Calculated properties

Crystal & Space group & Functional & Computed electronic band gap [eV] & observed \\
\hline
Y4C7 & P2_1/c & r2SCAN meta-GGA & 0.00 & - \\
lead magnesium niobate (Pb3MgNb2O9) & Cmmm & an optimally tuned hybrid with spin-orbit coupling & 3.20 & Pb3MgNb2O9 (alloy, Pm-3m): band gap 3.41 eV (spectroscopic ellipsometry) \\
YZnSi & P-6m2 & r2SCAN+rVV10 & 0.00 & - \\
ThAsTe & P4/nmm & r2SCAN meta-GGA & 0.00 & - \\
lithium zinc phosphide (LiZnP) & P6_3mc & HSE06 hybrid DFT & 1.99 & LiZnP (half-Heusler, F-43m): band gap 2.04 eV \\
Tl3SbS4 & I-43m & HSE06 hybrid DFT & 1.87 & - \\
PtInAl & Cmce & r2SCAN meta-GGA & 0.00 & - \\
Rb2NiF6 & Fm-3m & r2SCAN meta-GGA & 2.60 & - \\
Cs2(NO3)F & Cm & HSE06 hybrid DFT & 5.50 & - \\
YAl & Cmcm & r2SCAN meta-GGA & 0.00 & - \\
HgBeBr4 & P-42c & HSE06+D3 & 3.16 & - \\
K2TlPO4 & Imm2 & HSE06 hybrid DFT & 5.04 & - \\